First-principles data

Q: What does SevenNet-0 (machine-learned potential) give for PdNi6Au3Sn2 in #164?
A: The elastic constant C11 is 215.7 GPa, the elastic constant C12 is 157.2 GPa, the elastic constant C13 is 134.0 GPa, the elastic constant C33 is 218.2 GPa and the elastic constant C44 is 14.64 GPa.

Task: estimate the MACE-MPA-0 (machine-learned potential) result for V6MoFe in #65.
Answer: volume 13.3 Å³ per atom

In the lab, YSi2 (P6/mmm) shows a volume of 17.53 Å³/atom (diffraction).
Q: What does DFT-HSE06 give for ThSi2-type YSi2 in #141?
A: The volume is 19.1 Å³ per atom.

Q: What does DFT-HSE06 give for Sr2Fe2BiPN in #8 (remark: doubtful: it includes the strain energy of another functional's geometry)?
A: The energy of formation is -0.52 eV per atom.

Q: What does DFT-r2SCAN give for CuPt-ordered Ga2PAs in #160 (at 1 GPa)?
A: The lattice constant a is 3.913 Å, the lattice constant c is 19.18 Å, the density is 4.806 g/cm³, the mean distance to the nearest neighbour is 2.374 Å, the shortest distance from As to its first shell of neighbours is 2.414 Å and the longest distance from As to its first shell of neighbours is 2.441 Å.

Task: estimate the PBEsol+SOC result for HfTiP in #189 (uniaxial [11-20] strain of -1%).
Answer: calculated band gap 0.00 eV

Task: estimate the DFT-PBEsol result for CoIr2Al2 in #139.
Answer: net moment 0.53 μB per atom

Q: What does DFT (LDA) give for Lu2Pd3ZnSi4 in #115?
A: The volume is 15.9 Å³ per atom.

Q: What does v2-sregTM give for Pb2Sn2STe3 in P4mm (remark: doubtful)?
A: The extinction coefficient at 589 nm is 3.767.

Q: What does DFT-r2SCAN give for BaEuCu2Se2F2 in P4mm (remark: doubtful: it includes the strain energy of another functional's geometry)?
A: The energy of formation is -2.23 eV per atom.

Task: estimate the DFT-r2SCAN result for Sc3HfCd4 in #123.
Answer: bulk modulus 81 GPa

Q: What does optPBE-vdW give for RuRh2In3 in P4/mmm?
A: The energy of formation is -0.22 eV per atom.